We ran DFT (r2SCAN) on A15 CoV₃ and found that its modulus of rigidity is 120 GPa and its elastic modulus (E) is 307 GPa.
We ran DFT (r2SCAN) on K2NiO3 (space group Cmcm) and found that its calculated band-gap energy is 0.48 eV.
We ran DFT (PBE) on SnSe (space group P4/nmm) and found that its magnetic moment per atom is 0.00 μ_B/atom.
We ran r2SCAN+U on rhombohedral CrCl₃ (space group R3̄) and found that its calculated band-gap energy is 2.66 eV. As measured, it has an optical gap of 1.76 eV (single crystal, low-temperature absorbance).
We ran r2SCAN+U on RbCuCoF7 (space group Imma) and found that its density ρ is 3.93 g/cc and its ΔE vs. competing phases is 28 meV per atom.
When Rb2CrSiTe4 (space group I222) is calculated with DFT (r2SCAN), the calculated band-gap energy is 0.34 eV.
We ran DFT (r2SCAN) on NiCeBC (space group P4/nmm) (remark: the magnetic order is undecided) and found that its magnetic moment per atom is 0.09 μ_B/atom.
When VSrH₂O (space group I4/mcm) is calculated with DFT (r2SCAN), the maximum on-site magnetic moment is 1.77 μ_B, the μ_0M_s is 0.00 T and the E(lowest non-FM order) − E(FM) is -220 meV per magnetic atom.
When TiCoGa (space group P-62m) is calculated with DFT (PBE), the volume is 13.6 Å³ per atom.
We ran DFT (r2SCAN) on Pd₂KGe₂ (space group I4/mmm) and found that its volume is 20.5 Å³ per atom.
We ran r2SCAN+U on CoCsO₂ (space group I4̄2d) and found that its E_f is -1.38 eV per atom.
We ran DFT (r2SCAN) on K₂C₂O₅ (space group Pmc2₁) and found that its E_f is -1.74 eV per atom.
We ran DFT (r2SCAN) on Mo₂Nb₂N₃ (space group R3̄m) (nonmagnetic calculation) and found that its E_f is -0.89 eV per atom.
We ran DFT (r2SCAN) on Cu₂PbSrO₄ (space group Imm2) and found that its maximum on-site magnetic moment is 0.46 μ_B, its μ_0M_s is 0.00 T and its E(lowest non-FM order) − E(FM) is -37 meV per magnetic atom.
We ran hybrid DFT (HSE06) on PtRbCsC₂ (space group P3̄m1) and found that its calculated band-gap energy is 1.87 eV.
When Na₃O₂H₂Br (space group P2₁/m) is calculated with DFT (PBE), the density ρ is 1.88 g/cc and the cohesive energy E_c is 3.29 eV per atom.
We ran DFT (r2SCAN) on KN₃ (space group R3̄m) and found that its magnetic moment per atom is 0.00 μ_B/atom.
When LaPtAl (space group I41md) is calculated with DFT (r2SCAN), the density ρ is 8.39 g/cc and the electronic DOS g(E_F) is 0.78 per eV per atom.
We ran hybrid DFT (HSE06) on Hg2TeI2 (space group Cc) and found that its E_f is -0.37 eV per atom.
When VNiAg₂S₄ (space group P4̄2c) is calculated with DFT (r2SCAN), the volume is 23.5 Å³ per atom.
When TcMo₄GeB₂ (space group I4/mcm) is calculated with DFT (r2SCAN), the E_f is -0.28 eV per atom.
We ran DFT (r2SCAN) on GdNiGa4 (space group Cmcm) and found that its magnetic moment per atom is 0.00 μ_B/atom.
We ran r2SCAN+D4 on SbSBr (space group P3m1) and found that its density ρ is 4.55 g/cc and its ΔE vs. competing phases is 95 meV per atom. In experiments on SbSBr (Pnma), the density is 4.94 g/cm³ (298 K, X-ray).
When ZnSi₄P₄Br₂ (space group R3̄m) (temperature: 300) is calculated with Boltzmann equation in r2SCAN+rVV10, the isotropic average of the lattice thermal conductivity tensor at 300 K (Boltzmann transport, r2SCAN meta-GGA) is 20.52 W m⁻¹ K⁻¹.
When U₂Y₂S₃ (space group R3̄m) is calculated with DFT (r2SCAN), the density ρ is 8.85 g/cc, the ΔE vs. competing phases is 20 meV per atom, the cohesive energy E_c is 5.78 eV per atom and the electronic DOS g(E_F) is 0.63 per eV per atom.
When B-type Ho₂O₃ is calculated with DFT (PBEsol), the E_f is -3.66 eV per atom. In the lab, Ho2O3 (Ia-3) shows a formation enthalpy of -1881 kJ/mol (powder, 298 K, combustion calorimetry).
When Sn₂Ca₃NaK (space group R3m) is calculated with DFT (r2SCAN), the calculated band-gap energy is 0.67 eV.
When IrMn₃H (space group R3̄m) is calculated with DFT (r2SCAN), the density ρ is 10.32 g/cc, the ΔE vs. competing phases is 40 meV per atom, the cohesive energy E_c is 4.08 eV per atom and the electronic DOS g(E_F) is 0.48 per eV per atom.
When NiCuLa₂O₅ (space group C2/m) is calculated with DFT (r2SCAN), the E_f is -2.46 eV per atom.
We ran DFT (r2SCAN) on CoFeMn (space group Pnma) and found that its E_f is -0.07 eV per atom.
When VO₂ (space group C2/m) is calculated with DFT (PBE), the magnetic moment per atom is 0.00 μ_B/atom.
We ran DFT (r2SCAN) on NiLaSi₃ (space group I4mm) and found that its bulk modulus K is 115 GPa.